{"compound": "tetragonal Mn2Sb", "space_group": "#129", "method": "HSEsol", "spin moment of manganese [Bohr magnetons]": 4.50, "experimental value": "ordered moment 2.13 μB (Cu2Sb type, for Mn, Mn I site)"}
{"compound": "MnO3Si clinopyroxene", "method": "r2SCANh", "spin moment of manganese [Bohr magnetons]": 4.22}
{"compound": "beta-MnS", "space_group": "#216", "method": "optB86b-vdW", "spin moment of manganese [Bohr magnetons]": 3.78, "experimental value": "ordered moment 5 μB (β, for Mn, 4.7 K)"}
{"compound": "full-Heusler AlMn2V", "method": "HSE06+D3", "spin moment of manganese [Bohr magnetons]": 3.78, "spin moment of vanadium [Bohr magnetons]": 2.40, "experimental value": "ordered moment 1.5 μB (L21, for Mn, 298 K, neutron powder diffraction), ordered moment 0.9 μB (for V, by neutron diffraction)"}